HfPdAgGa (No. 216) / MACE-MPA-0 (machine-learned potential) / elastic constant C11 131.7 GPa / elastic constant C12 140.0 GPa / elastic constant C44 45.73 GPa
Si2GeSn (P3m1), -3% biaxial strain in the (10-10) plane, other dimensions held / DFT-r2SCAN / density of states within about 0.2 eV of the Fermi level 0.100 states/eV per atom / energy relative to the unstrained cell 26.93 meV/atom / mean in-plane stress, positive in tension -6.209 GPa
Hg5SSe4 (R3m) / DFT-r2SCAN / lowest optical phonon at the zone centre (negative if imaginary) 16.03 cm⁻¹
ZrCuAl5 (P4/mmm) / DFT-r2SCAN / density 4.147 g/cm³ / mean distance to the nearest neighbour 2.598 Å / lattice constant a 4.125 Å / lattice constant c 6.817 Å / mean distance from the Cu site to its 8 nearest neighbours 2.479 Å
WMoIrCu (Pmmm) / DFT-PBEsol / bulk modulus 291 GPa
InTe (No. 160), -4.5% biaxial strain in the (0001) plane, other dimensions held / PET-MAD-S 1.6+D3(BJ) (machine-learned potential) / energy relative to the unstrained cell 37.41 meV/atom / mean in-plane stress, positive in tension -4.181 GPa
TiSnPtS6 (No. 156) / HSE06+D3(BJ) (remark: without LO-TO splitting) / highest zone-center phonon frequency 398 cm⁻¹
Zr3RhAl3Sn2 (No. 189) / DFT-r2SCAN / formation energy -0.61 eV per atom
TaCu3 (No. 139), on the lattice of TaNi3 / DFT-r2SCAN / lowest optical phonon at the zone centre (negative if imaginary) 152.1 cm⁻¹
BaAgO2 (No. 63) / DFT-HSE06 (remark: doubtful: it includes the strain energy of another functional's geometry) / formation energy -1.17 eV per atom
ZnCd2O3 (No. 36) / r²SCAN+rVV10 / volume 14.4 Å³ per atom
NbAl (No. 65) / DFT-r2SCAN / lattice constant a 3.716 Å / lattice constant b 4.240 Å / lattice constant c 4.241 Å / density 5.960 g/cm³ / mean distance to the nearest neighbour 2.819 Å
NiAs-type SnCu (No. 194) / r²SCAN+SOC / density of states within about 0.2 eV of the Fermi level 0.319 states/eV per atom / mean Fermi velocity 11.75 10⁵ m/s
half-Heusler ZrRuTe / AM05 / volume 20.4 Å³ per atom
ordered Mo0.25W0.75N2 (No. 187) / DFT-r2SCAN (remark: doubtful) / mean electron effective mass 0.79 electron masses
PtCuAl2 (No. 187) / r²SCAN+rVV10 / volume 14.2 Å³ per atom
Au2CdSnS3Se (No. 8) / DFT-HSE06 / computed smallest direct gap 1.345 eV
MgHfN2 (I41/amd) / LAK / volume 11.2 Å³ per atom
Cu3BiS4 (No. 215) / DFT-r2SCAN (remark: without LO-TO splitting) / highest zone-center phonon frequency 302 cm⁻¹
NbNO (No. 12) / DFT-r2SCAN / volume 13.5 Å³ per atom [experiment: NbNO (P21/c): volume 10.65 Å³/atom (diffraction)]
RbKNaBi (F-43m) / SCAN+rVV10 / hole mass (harmonic mean over directions) 0.195 m_e
Nb2PtAu (Cmmm) / DFT-r2SCAN / density of states within about 0.2 eV of the Fermi level 0.580 states/eV per atom / mean Fermi velocity 5.365 10⁵ m/s / Drude plasma energy (mean over directions) 5.971 eV / resistivity times mean free path, ρλ (mean over directions) 9.536 10⁻¹⁶ Ω m²
Mg2Si (P-62m) / optB88-vdW / density of states within about 0.2 eV of the Fermi level 0.231 states/eV per atom
Ga2STe2 (No. 44) / DFT-r2SCAN / formation energy -0.52 eV per atom